Simulation summary

1. FeSi-type GaPt: LDA (remark: doubtful: it includes the strain energy of another functional's geometry) enthalpy of formation -0.64 eV per atom [expt.: formation enthalpy -114.6 kJ/mol (298 K, direct synthesis calorimetry)]
2. PbHgTe2 (space group R3m): SCAN (remark: doubtful: it includes the strain energy of another functional's geometry) enthalpy of formation -0.15 eV per atom